Computed values

crystal & symmetry & system & experimental value & functional & remark & result \\
\hline
SeSr & Fm3̄m & lattice fixed to that of SrTe & unstrained SeSr (rock-salt, Fm-3m): bulk modulus = 43 GPa & GGA-PBEsol & - & compression modulus 18 GPa \\
FeGeSi & Ima2 & - & - & GGA-PBE & - & density of electronic states g(E) within roughly 0.2 eV on either side of the Fermi level 0.444 states/eV per atom; spin polarization ratio near the Fermi energy -25.34 %; largest local magnetic moment (spin contribution) 1.128 μ_B \\
HgBa2Ca2Zn3O8 & P4/mmm & - & - & GGA-PBEsol & - & formation energy from the elements -2.0 eV atom⁻¹ \\
B2 CeMg & - & - & a = 3.912 Å (CsCl type, X-ray diffraction) & GGA-PBE & - & length of lattice vector a 3.847 Å; mass per unit volume 4.794 g cm⁻³; average nearest-neighbor distance ⟨dNN⟩ 3.332 Å \\
Bi₄CaMgMn₂ & Pmm2 & at a pressure of 4 GPa & - & GGA-PBEsol & - & maximum distance from Mg to its first-shell neighbors 3.337 Å; (V − V0)/V0 -7.769 % \\
Mo₂SSe₂Te & P3m1 & +1% equibiaxial strain in (0001) & - & PBE+D3(BJ) & - & length of lattice vector a 3.331 Å; c-axis lattice parameter 12.74 Å; mass per unit volume 6.911 g cm⁻³; average nearest-neighbor distance ⟨dNN⟩ 2.528 Å; minimum first-shell distance around Te 2.711 Å; maximum distance from Te to its first-shell neighbors 2.711 Å \\
HfO₄V & P4̄m2 & at a pressure of 20 GPa & - & PW91 & - & net spin moment 0.2 μB per atom \\
LaLiO₁₂Pb₂Ti₄ & I4/mmm & - & - & GGA-PBEsol & - & theoretical direct band gap 2.031 eV \\
B₂NP & P3m1 & - & - & LDA & - & mean atomic volume 9 A^3/atom \\
3C-CSi & - & - & electron mass = 0.31 m_e (zincblende) & GLLB-SC & - & conduction-band effective mass 0.30 m0 \\
Ga2SeS & - & sheet & - & rSCAN & - & theoretical E_gap 2.6 eV \\
LiS₂Sb & C2/c & -1% equibiaxial strain in (100) & LiS2Sb (C2/c): a = 8.021, b = 7.924, c = 6.699 Å (293 K, powder X-ray diffraction, on the paper's own axes) & GGA-PBEsol & - & length of lattice vector a 7.601 Å; unit cell dimension b 7.520 Å; c-axis lattice parameter 6.583 Å; mass per unit volume 4.122 g cm⁻³; average nearest-neighbor distance ⟨dNN⟩ 2.648 Å; minimum first-shell distance around Li 2.669 Å \\
Nb₃O₈Ru & Immm & - & - & r²SCAN & - & mass per unit volume 6.095 g cm⁻³; average nearest-neighbor distance ⟨dNN⟩ 2.007 Å; length of lattice vector a 5.890 Å; unit cell dimension b 6.849 Å; c-axis lattice parameter 6.858 Å \\
MgPb₃S₅Sn & I4mm & (100) in-plane biaxial strain of +3%, no out-of-plane cell relaxation & - & SevenNet-l3i5 (machine-learned potential) & - & energy relative to the unstrained structure 11.31 meV atom⁻¹; direction-averaged in-plane stress σip (positive for tension) 2.004 GPa \\
P₂Zn₃ & Ia3̄ & - & P2Zn3 (P42/nmc): formation enthalpy = -173 kJ/mol, or -0.359 eV per atom (give or take 0.022, from black phosphorus, at 298 K, from electromotive forces of galvanic cells) & PET-OMat-S (machine-learned potential) & - & formation energy from the elements -0.2 eV atom⁻¹ \\
LiCa2In & Fm-3m & - & - & GGA-PBEsol & - & mass per unit volume 3.027 g cm⁻³; average nearest-neighbor distance ⟨dNN⟩ 3.301 Å; length of lattice vector a 7.623 Å; In-site bond length averaged over the 8 nearest neighbours 3.301 Å \\
GeBi2Sb2S7 & P3m1 & - & - & rVV10 & without LO-TO splitting & highest phonon wavenumber at q = 0 (without LO–TO splitting) 262 1/cm \\
BeSe & Fm3̄m & - & - & GFN1-xTB (tight binding) & - & θD from elastic constants 559.6 K \\
SnGe3Se4 & Pm & - & - & rev-vdW-DF2 & - & length of lattice vector a 4.415 Å; unit cell dimension b 3.964 Å; c-axis lattice parameter 11.22 Å; mass per unit volume 5.520 g cm⁻³; average nearest-neighbor distance ⟨dNN⟩ 2.615 Å; lattice parameter β (conventional cell) 90.45 degrees \\
AlAuBr₄ & R3̄m & - & - & rVV10 & - & density of electronic states g(E) within roughly 0.2 eV on either side of the Fermi level 1.011 states/eV per atom \\
ordered Al₀.₂₅Ga₀.₇₅N & P3m1 & -2.25% [112̄0] uniaxial strain, lateral dimensions fixed & - & GFN1-xTB (tight binding) & - & wavenumber of the lowest-lying optical phonon at the Brillouin zone centre (negative if imaginary) 72.18 1/cm \\
fcc Au & - & - & bulk modulus = 173 GPa & GGA-PBE & - & compression modulus 140 GPa \\
LuTaO4 & P-4m2 & at 10 GPa & - & GGA-PBEsol & - & (V − V0)/V0 -4.519 % \\
Na3VO4 & I-42m & - & - & PET-MAD-S 1.6 (machine-learned potential) & - & mean atomic volume 15 A^3/atom \\